First-principles data

When triclinic Cu4Ni2Pd (P-1) is calculated with r2SCAN, the density of states within about 0.2 eV of the Fermi level is 0.706 states/eV per atom. We ran SevenNet-l3i5 (machine-learned potential) on rhombohedral ordered ScAs0.5Sb0.5 (R-3m) and found that its shear modulus (Hill average) is 30.47 GPa, its Young's modulus (Hill average) is 80.17 GPa, its elastic constant C11 is 107.3 GPa, its elastic constant C12 is 50.83 GPa, its elastic constant C13 is 57.89 GPa and its elastic constant C33 is 103.7 GPa. We ran LDA on monoclinic Al2Ge2O7 (C2/m) (external pressure of 9 GPa) and found that its mean electron effective mass is 0.38 electron masses. We ran HSE06 on cubic CaLi (Pm-3m) and found that its formation energy is 0.0 eV per atom. When ReTiSe4 (Cmmm) is calculated with r2SCAN+SOC, the density of states within about 0.2 eV of the Fermi level is 0.788 states/eV per atom. We ran r2SCAN on orthorhombic Cu3Ti (Pmmn) and found that its reflectance at 589 nm is 52.70 %, its refractive index at 589 nm is 2.971, its extinction coefficient at 589 nm is 3.059, its refractive index at 193 nm is 1.248 and its extinction coefficient at 193 nm is 1.698. When CrP2Se6 (R3) (-3% biaxial strain in the (0001) plane) is calculated with r2SCAN+rVV10, the net magnetic moment is 0.2 μB per atom. We ran rMS-RPBEl on Sn2In2Te5 (P3m1) (P3m1 order with 36% unlike pairs) (remark: doubtful: it includes the strain energy of another functional's geometry) and found that its formation energy is -0.3 eV per atom. When orthorhombic NO2SrTa (Ima2) is calculated with HSE06, the volume is 13 Å³ per atom. When tetragonal Co7Ir (P4/mmm) is calculated with r2SCAN (remark: doubtful: it includes the strain energy of another functional's geometry), the formation energy is 0.0 eV per atom. We ran PBEsol on B20 AlPd and found that its Poisson's ratio (Hill average) is 0.312, its longitudinal speed of sound in a polycrystal is 5.809 km/s, its transverse speed of sound in a polycrystal is 3.037 km/s and its elastic Debye temperature is 417.1 K. When tetragonal AgAlSe4Zr (I-4) is calculated with HSE06, the calculated band gap is 2.4 eV. When β-Sn (I41/amd) (+2.4% uniaxial strain along [001], other dimensions held) is calculated with PET-OMat-S (machine-learned potential), the energy relative to the unstrained cell is 4.139 meV/atom and the uniaxial stress, positive in tension is 1.836 GPa. When trigonal GdGeLaN2O2 (P3m1) is calculated with B3PW91, the largest spin moment on one atom is 6.836 μB. We ran HSE06 on cubic AgCoCuW (F-43m) (remark: doubtful) and found that its net magnetic moment is 0.4 μB per atom. When tetragonal MgNaRbTe2 (I-4m2) is calculated with WC, the hole mass (harmonic mean over directions) is 0.768 m_e. We ran PBEsol+D3 on rhombohedral In5N2P2Sb (R3m) (external pressure of 3 GPa) and found that its calculated band gap is 0.0 eV. We ran PBEsol on tetragonal Al2BaO6Ti (P4/mmm) (in the BaAl2HfO6 lattice) and found that its hole mass (harmonic mean over directions) is 1.734 m_e. We ran HSE06 on rhombohedral Cu5Ir (R32) ((10-10) biaxial strain, ε = -2.25%) and found that its calculated band gap is 0.0 eV. We ran PBEsol on tetragonal strontium stannate (under uniaxial strain of -1.2% in the [110] direction) and found that its mean electron effective mass is 0.29 electron masses. When orthorhombic Cl5Na4Tl (Immm) is calculated with PBEsol, the formation energy is -1.7 eV per atom. When Ba3Te2O9 (R-3m) is calculated with r2SCAN, the volume is 14 Å³ per atom. In the lab, Ba3Te2O9 (P63/mmc) shows a volume of 15.19 Å³/atom (diffraction). We ran WC on Sr2SH2 (P-3m1) and found that its calculated band gap is 1.7 eV. We ran rVV10 on TiZr3SSe7 (P3m1) (+3.6% biaxial strain in the (0001) plane) and found that its energy relative to the unstrained cell is 23.22 meV/atom and its mean in-plane stress, positive in tension is 3.977 GPa. We ran r2SCAN+rVV10 on Sc2Al2GaN5 (R-3m) and found that its volume is 10 Å³ per atom. We ran HSE12 on InBi (P4/nmm) and found that its calculated band gap is 0.0 eV. When tetragonal Ta2Si (ditantalum silicide) (I4/mcm) (under uniaxial strain of +2.4% in the [110] direction) is calculated with vdW-DF3-opt1, the density of states within about 0.2 eV of the Fermi level is 0.577 states/eV per atom, the energy relative to the unstrained cell is 7.967 meV/atom and the uniaxial stress, positive in tension is 6.747 GPa. When C20H16Br2 (P-1) (+1.5% biaxial strain in the (001) plane) is calculated with r2SCAN+D3(BJ) (remark: doubtful), the mean electron effective mass is 1.65 electron masses. We ran PET-OMat-S (machine-learned potential) on Cu8Ga (I4/mmm) (-1% uniaxial strain along [001]) and found that its energy relative to the unstrained cell is 0.246 meV/atom and its uniaxial stress, positive in tension is -0.646 GPa. We ran vdW-DF2 on Sc2FeSn4Ge2 (I4/mmm) (remark: doubtful: it includes the strain energy of another functional's geometry) and found that its formation energy is 0.2 eV per atom. When TaCo (P4/mmm) is calculated with LDA+SOC, the density of states within about 0.2 eV of the Fermi level is 1.029 states/eV per atom. When rhombohedral BiSe3Sn (R-3) ((0001) biaxial strain, ε = +0.8%) is calculated with r2SCAN+D3(BJ), the energy relative to the unstrained cell is 0.934 meV/atom and the mean in-plane stress, positive in tension is 0.657 GPa.